| compound | symmetry | system | method | remark | result | experiment |
|---|---|---|---|---|---|---|
| Ti | P6/mmm | ε_biax = -0.8% in the (112̄0) plane | EAM (force field) | without LO-TO splitting | highest-frequency Γ mode without LO–TO splitting 288 cm⁻¹ | - |
| diamond cubic Si | - | pressurized to 3 GPa | WC | - | volume per atom 20 Å3/atom | Si (Fd-3m) at ambient pressure: volume = 20.02 Å³/atom (diffraction) |
| Pb₃S₂Se₃TeZn₃ | P31m | same cell size and shape as Hg₃Zn₃TeS₂Se₃ | HSE06@PBE | - | calculated lowest direct bandgap 1.274 eV | - |
| Co₈MoNb₂Ti | P4̄m2 | ε_biax = +2% in the (100) plane | DFT (PBE) | - | magnetization M 0.4 μB per atom | - |
| PtSi | P2₁3 | - | WC | - | DOS near EF (about ±0.2 eV) 0.217 states/eV per atom | - |
| chalcopyrite ZnGeP2 | I-42d | - | DFT (PBE) | - | direction-averaged hole mass mh (harmonic mean) 0.177 m0; G_Hill 48.91 GPa; polycrystalline Young's modulus (Hill) 120.3 GPa; elastic stiffness coefficient c11 119.8 GPa; elastic stiffness coefficient c12 50.71 GPa | hole mass = 0.5 m_e (chalcopyrite) |
| HfSSe | P3̄m1 | - | PBE+D3(BJ) | without LO-TO splitting | highest-frequency Γ mode without LO–TO splitting 320 cm⁻¹ | - |
| CsCu2Cl3 | Cmcm | +4.5% biaxial strain in the (001) plane, other dimensions held | DFT (r2SCAN) | - | elastic strain energy 6.785 meV per atom; average in-plane normal stress (+ tensile, − compressive) 0.989 GPa | - |
| periclase (MgO) | - | +2% strain applied along the [111] axis | WC | - | direction-averaged hole mass mh (harmonic mean) 0.857 m0 | - |
| A-La₂O₃ | - | - | GW (G0W0 from PBE) | - | calculated band gap 5.7 eV | band gap = 5.5 eV (optical edge) |
| sphalerite SeZn | - | - | MACE-MPA-0 (machine-learned potential) | - | volume per atom 24 Å3/atom | volume = 22.55 Å³/atom (diffraction) |
| BaO₆SnZr₂ | I4̄2m | - | MACE-MPA-0 (machine-learned potential) | without LO-TO splitting | highest-frequency Γ mode without LO–TO splitting 744 cm⁻¹ | - |